crystal & space group & experiment & theory & remark & result \\
\hline
VNaSi$_2$O$_6$ & C2/c, No. 15 & bulk modulus 114.7 GPa (single crystal, single-crystal XRD in diamond-anvil cell to 11 GPa) & PET-OMat, Reuss's bound at 300 K, on a structure that the potential relaxed and DFT didn't & - & bulk modulus B 112 GPa \\
3R-GaCuO$_2$ & - & highest zone-centre phonon 729 cm⁻¹ (rhombohedral delafossite, Raman spectroscopy) & r2SCAN & without LO-TO splitting & highest-frequency Γ mode without LO–TO splitting 726 cm^-1 \\
K3SbS4 & Cmc21 & - & HSE06+D3 & - & ΔE$_f$ -1.1 eV/atom \\
antifluorite Na$_2$Te & - & formation enthalpy -84 kcal/mol (298 K) & RPBE & - & ΔE$_f$ -0.9 eV/atom \\
CsSbSe2 & P21/c & - & r2SCAN & - & ΔE$_f$ -0.8 eV/atom \\
Mo$_2$N & I4$_1$/amd, No. 141 & - & vdW-DF2 & - & site-resolved spin magnetic moment of Mo 0.00 Bohr magnetons \\
orthorhombic CrB & - & - & vdW-DF-cx & - & site-resolved spin magnetic moment of Cr 0.00 Bohr magnetons \\
cristobalite-type BPO4 & I-4 & refractive index 1.597 (high-cristobalite type, at 589 nm, mean index), size of the birefringence 0.0056 (at 589 nm) & PBE & of the electrons alone, at long wavelengths & optical index n 1.61; linear birefringence 0.00608 \\
Tl$_2$Te$_3$ & Cc, No. 9 & - & LAK & - & lattice parameter a 12.531 Å; b lattice parameter 7.277 Å; unit-cell edge length c 10.900 Å; interaxial angle β 122.75 ° \\
Cs2MgSn3Se8 & P212121 & band gap 1.92 eV (orthorhombic) & HSE06, corrected for spin-orbit coupling & it relaxed far from the starting structure & calculated E$_g$^dir 2.46 eV \\
tetragonal zircon VBiO$_4$ & I4$_1$/amd, No. 141 & - & r2SCAN & - & effective isotropic shear modulus μ 37.9 GPa; aggregate Young's modulus 103 GPa; isotropic Poisson's ratio 0.362; c$_{11}$ 206 GPa; c$_{12}$ 46.4 GPa; c$_{13}$ 91.2 GPa \\
perovskite ZnKF$_3$ & Pm$\bar{3}$m, No. 221 & volume 13.29 Å³/atom (diffraction) & HSE06 & - & average volume per atom 14 Å3/atom \\
cubic Laves phase Zn$_2$Zr & - & a = 7.394 Å (MgCu2 type (C15)) & r2SCAN0 & - & lattice parameter a 7.373 Å \\
tetragonal AuCsI$_3$ perovskite & I4/mmm, No. 139 & band gap 1.31 eV & PBE0 & - & calculated band gap E$_g$ 2.0 eV \\
Fe$_7$C$_3$ & Pnma, No. 62 & - & optB88-vdW & - & site-resolved spin magnetic moment of Fe 1.84 Bohr magnetons \\
alpha-MnMoO4 & C2/m & - & revTPSS & in its own antiferromagnetic order & magnetic moment per atom 0.0 Bohr magnetons per atom \\
spinel Cr$_2$CdS$_4$ & Fd$\bar{3}$m, No. 227 & - & r2SCAN0 & - & calculated E$_g$^dir 3.19 eV \\
TlAsSe2 & #14 & - & PBE+D3 & - & ΔE$_f$ -0.2 eV/atom \\
YAH (AlYO$_3$) & - & AlYO3 (perovskite, Pnma): formation enthalpy -1813.4 kJ/mol (298 K) & r2SCAN+D3 & - & ΔE$_f$ -3.6 eV/atom \\
CrSb2 & Pnnm & CrSb2 (I4/mcm): saturation moment per atom 0.4 μB (saturation moment) & PBE+D3 & D3 may have made this false; in its own antiferromagnetic order & magnetic moment per atom 0.0 Bohr magnetons per atom \\
NiYC$_2$ & Amm2, No. 38 & NiYC2 (Cm): Debye temperature 620 K (polycrystal, calorimetric, relaxation calorimetry) & revPBE+D3 & - & longitudinal velocity of sound 7.14 km/s; transverse sound velocity 4.20 km/s; Debye temperature 603 K \\
monoclinic CrCl$_3$ & - & CrCl3 (rhombohedral low-temperature phase, R-3): saturation moment per atom 0.75 μB (in a saturating field, 2 K, magnetization) & RPBE & - & magnetic moment per atom 0.8 Bohr magnetons per atom \\
Tl$_3$AsSe$_3$ & R3m, No. 160 & volume 28.50 Å³/atom (diffraction) & HSE06 & - & average volume per atom 31 Å3/atom \\
Pb$_5$Ge$_3$O$_{11}$ & P3, No. 143 & a = 10.19, c = 10.624 Å (diffraction) & r2SCAN0 & - & lattice parameter a 10.254 Å; unit-cell edge length c 10.688 Å \\